DFT results

compound; space group; system; experimental value; functional; remark; result
Sn; Ia-3; external pressure of 2.5 GPa; -; GGA-PBEsol; -; average DOS within approximately ±0.2 eV of the Fermi level 0.285 states/eV per atom
SnGe; P63mc; -2.4% uniaxial strain along [0001]; -; MACE-MPA-0 (machine-learned potential); -; frequency of the lowest Γ-point optical mode (negative values denote imaginary frequencies) 49.53 1/cm
MoReSn2S8; Pmm2; -; -; LAK; doubtful: it includes the strain energy of another functional's geometry; ΔH_f -0.29 eV/atom
α′-Ag3In; -; -; volume 17.79 Å³/atom (diffraction); PET-OMAD-S (machine-learned potential); -; V/N 17.8 Å^3/atom
ZnAl2O4 spinel; Fd-3m; -; -; HSE03; -; calculated E_g^dir 5.707 eV
Ga3Al3NSb5; P3m1; -; -; PET-OMAD-S (machine-learned potential); without LO-TO splitting; highest Γ-point phonon frequency 703 1/cm
Ti3MoSi4; Pm; -; -; r²SCAN+rVV10; doubtful: it includes the strain energy of another functional's geometry; ΔH_f -0.67 eV/atom
Sc2GaAlO6; R3; -; -; SevenNet-l3i5 (machine-learned potential); -; ΔH_f -2.93 eV/atom